compound  space group  system  method  remark  result  experimental value
CdSe  Fm-3m  -1% biaxial strain in the (001) plane  optB86b-vdW  -  atomic volume 22.8 Å³ per atom  unstrained CdSe (P63mc): volume 28.05 Å³/atom (diffraction)
Cu$_{2}$BaTe$_{2}$  P-3m1  -  DFT-HSE06  -  ΔE$_{f}$ -0.89 eV/atom  -
Hf$_{2}$BiNaO$_{6}$  R3  uniaxial strain ∥ [11-20]: +3%, transverse dimensions constant  DFT-PBEsol  without LO-TO splitting  maximum zone-center phonon frequency (no LO-TO splitting) 766 cm-1  -
Pt$_{2}$LaCaAs$_{2}$  P-3m1  -  DFT-PBEsol  -  C33 102.7 GPa; C44 34.08 GPa; VRH Poisson's ratio 0.322; polycrystalline longitudinal sound velocity 3.955 km/s; aggregate shear-wave velocity V$_{S}$ 2.027 km/s; elastic Debye temperature θ$_{D}$ 243.6 K  -
Au$_{2}$SrO$_{2}$  I4$_{1}$/amd  -  r2SCAN+D4  -  reciprocal of the direction-averaged inverse hole effective mass 0.342 m_0  -
RuZr$_{2}$  I4/mmm  -  SCAN  -  ΔE$_{f}$ -0.47 eV/atom  -
BiCu$_{3}$Se$_{4}$  I-42m  -  DFT-r2SCAN  -  unit-cell parameter a 5.735 Å; lattice parameter c 11.37 Å; mass density 6.357 g/cm3; average nearest-neighbor distance 2.438 Å; mean bond length at the Cu site for 4-fold coordination 2.399 Å  -
Ga$_{3}$In$_{2}$P$_{2}$As$_{3}$  Imm2  -  DFT-r2SCAN  -  atomic volume 23.9 Å³ per atom  -
Ir2PtNi  I-4m2  +1.5% biaxial strain in the (001) plane  DFT-r2SCAN  -  unit-cell parameter a 3.843 Å; lattice parameter c 7.477 Å; mass density 19.19 g/cm3; average nearest-neighbor distance 2.681 Å; minimum first-shell distance around Ni 2.681 Å; maximum first-shell bond length around nickel 2.718 Å  -
Ga2NAs  P3m1  -  DFT-PBEsol  -  resistivity ρ at 300 K 40.9 μΩ·cm  -
Al$_{4}$Rh$_{3}$Ru  Pmmm  -  DFT-PBEsol  -  bulk elastic modulus 216 GPa  -
1T-PdSe2  P-3m1  -2% uniaxial strain along [0001]  MACE-MPA-0 (machine-learned potential)  -  strain energy 1.005 meV/atom; uniaxial tensile stress (negative in compression) -0.821 GPa  -
α-Cr$_{2}$Ti  -  (001) in-plane biaxial strain of +1.5%  revTPSS  -  calculated electronic band gap 0.00 eV  -
Cu$_{2}$CaSiO$_{4}$  I-42m  -  PBEsol+U+D4  doubtful: it relaxed to a cell whose proportions differ from the given one's by over 8%; without LO-TO splitting  maximum zone-center phonon frequency (no LO-TO splitting) 873 cm-1  -
BaAg2As2  I4/mmm  -  DFT-HSE06  -  ΔE$_{f}$ -0.58 eV/atom  -
AlCa$_{3}$O  Pm-3m  [110] axis strained uniaxially by -0.5%  SOGGA  -  density of states N(E) averaged over approximately E$_{F}$ ± 0.2 eV 0.701 states/eV per atom  -